Computed values

PBE+D3(BJ) gives an ultrathin sheet of 3R-MoSSe [R3m] (3L) a computed smallest direct gap of 0.605 eV. DFT-PBE predicts that zirconium nitride (10-10) [P6_3/mmc] (slab thickness = 5.5 Å) has a work function of 3.45 eV. Experimentally, ZrN (Fm-3m) has a work function of 3.9 eV. DFT-PBEsol gives Sn2SiGe3 [P3m1] an elastic constant C33 of 124.4 GPa, an elastic constant C44 of 32.72 GPa, a Poisson's ratio (Hill average) of 0.247, a Vickers hardness (empirical estimate) of 5.533 GPa, a longitudinal speed of sound in a polycrystal of 4.612 km/s and a transverse speed of sound in a polycrystal of 2.675 km/s. DFT (LDA) gives the bismuth selenide Bi3Se4 [R-3m] a formation energy of -0.30 eV per atom. Experimentally, Bi3Se4 (R-3m) has a formation enthalpy of -204.5 kJ/mol, or -0.3028 eV/atom (powder, 298 K, EMF of concentration cells). PBE+D3(BJ) predicts that a sheet of GeCrTe3 [R-3] (1 layer) (remark: doubtful: the gap is so narrow that the bands may be inverted) has an electron effective mass of 0.68 electron masses. MEAM (force field) predicts that intermetallic CuPd3 [Pm-3m] has a bulk modulus of 185 GPa. optB88-vdW predicts that Nb2CN (11-20) [P-6m2] (slab thickness = 4.5 Å) has a density of states within about 0.2 eV of the Fermi level of 0.737 states/eV per atom. DFT-PBE gives ZnCr2Se4 [Fd-3m] a volume of 21.2 Å³ per atom. DFT-PBE predicts that Zn2SO (110) [P4/mmm] (slab thickness = 9.5 Å) has an electron affinity of 4.77 eV. DFT-PBE predicts that the neutral niobium self-interstitial in Nb2AlC MAX phase (32 atoms per supercell, pure elements as reference) has a formation energy of 3.09 eV. DFT (LDA) gives the (111) surface of L12 Ni3Fe [Pm-3m] (8.2 Å film) a work function of 5.08 eV. PBEsol+D3(BJ) predicts that ordered Sn0.5Si0.5O2 (100) [Pmn2_1] (slab thickness = 5.9 Å) has an ionization energy of 7.54 eV. DFT-r2SCAN predicts that neutral silicon on the titanium site in ordered TiSi0.5Ge0.5 [C2/m] (supercell size: 28 atoms) has a density of states within about 0.4 eV of the Fermi level of 0.543 states/eV per atom. DFT-PBE gives In substituting for Sn in PtAuSn2 [P-3m1] (1 in 18) a density of states within about 0.4 eV of the Fermi level of 0.419 states/eV per atom. SevenNet-0 (machine-learned potential) gives the (010) surface of α-SnS [Pnma] (8.0 Å film) a surface energy of 0.24 J/m². MACE-MPA-0+D3(BJ) (machine-learned potential) predicts that quartz-type germanium dioxide has a volume of 13.8 Å³ per atom. In experiments on it, the volume is 13.54 Å³/atom (298 K, diffraction).